Simulation summary

rock-salt TiC in Fm-3m, at p = 4 GPa by PET-MAD-S 1.6 (machine-learned potential) => average volume per atom 10 A^3/atom [measured: TiC (Fm-3m) at ambient pressure: volume = 10.13 Å³/atom (diffraction)]
zinc-blende InAs in F-43m, uniaxial strain ∥ [111]: +1.5%, transverse dimensions constant by PET-OMat-S+D3(BJ) (machine-learned potential) => lowest zone-center optical phonon frequency (negative if imaginary) 203.2 1/cm
monoclinic Nb₂CN in Pm by r²SCAN => average volume per atom 11 A^3/atom
tetragonal RuCoPt₂Si₈ in P4mm by MACE-MPA-0 (machine-learned potential) => lowest zone-center optical phonon frequency (negative if imaginary) 31.43 1/cm
trigonal ordered Mg₀.₅Zn₀.₅S₀.₂₅Se₀.₇₅ in P3m1, biaxial ε∥ = -0.5%, (0001) plane by PBEsol => average volume per atom 23 A^3/atom
tetragonal HfTa₂NbC₄ in I4/mmm, (110) in-plane biaxial strain of +2.25%, no out-of-plane cell relaxation by PBEsol => near-Fermi-level density of states (DOS, window half-width ≈ 0.2 eV) 0.302 states/eV per atom, total energy per atom referenced to zero strain 25.52 meV/atom, mean in-plane stress (negative in compression) 15.68 GPa
trigonal MgGe₂ZrO₅ in P3m1 by optB88-vdW+U => computed direct gap Eg,dir 1.160 eV
hexagonal WSi2 in P6222 by PET-MAD-S 1.6 (machine-learned potential) (remark: without LO-TO splitting) => ω_max(Γ) 431 1/cm [measured: WSi2 (I4/mmm): highest zone-centre phonon = 450 cm⁻¹ (film, Raman scattering)]
rhombohedral MoFe in R-3m by SevenNet-l3i5 (machine-learned potential) (remark: not the ground state) => average volume per atom 14 A^3/atom
trigonal Si₈C₇Ge in P3m1 by rev-vdW-DF2 => average volume per atom 12 A^3/atom
rhombohedral ordered Sn₀.₁₂₅Si₀.₈₇₅C in R3m, uniaxially strained by +2% along [11-20] by HSEsol => computed direct gap Eg,dir 2.957 eV
MgInAlO4 in R3m by PBE => reciprocal of the direction-averaged inverse hole effective mass 2.597 m_e
hexagonal WSTe in P6₃mc by PBE+D3(BJ) => average volume per atom 20 A^3/atom
tetragonal AgCu₂AuSn₂ in I4mm by PET-MAD-S 1.6 (machine-learned potential) => lowest zone-center optical phonon frequency (negative if imaginary) 41.28 1/cm
Zn5S2Se2Te in I-4m2 by PET-MAD-S 1.6 (machine-learned potential) => elastic stiffness constant C44 41.39 GPa, ν_VRH 0.290, longitudinal sound velocity vl (polycrystalline) 4.558 km/s, vt (polycrystal) 2.479 km/s, Debye characteristic temperature from elastic data 291.8 K
SnGeSe2 in Pmn21 by vdW-DF => average volume per atom 30 A^3/atom